First-principles data

crystal, space group, observed, method, bulk modulus [GPa]
V₅ReSi₂, "P4̄b2, tetragonal", -, r²SCAN, 220
YBi₂O₄I, "P4/mmm, tetragonal", -, r2SCAN+rVV10, 77
HfTi₃C₃N, "R3m, rhombohedral", -, r²SCAN, 261
Sr₃IrO₆, "R3̄c, rhombohedral", -, r²SCAN, 93
3C-SiC, F-43m, "bulk modulus 225 GPa (zinc blende (3C, beta), quoted earlier experiment)", r2SCAN+rVV10, 229
Ba₃Ge₄S, "I4/mcm, tetragonal", -, r²SCAN, 38
Ta₅Zn, "P2₁/m, monoclinic", -, r²SCAN, 184
Ti3Mn2Si3, P63/mcm, -, r²SCAN, 149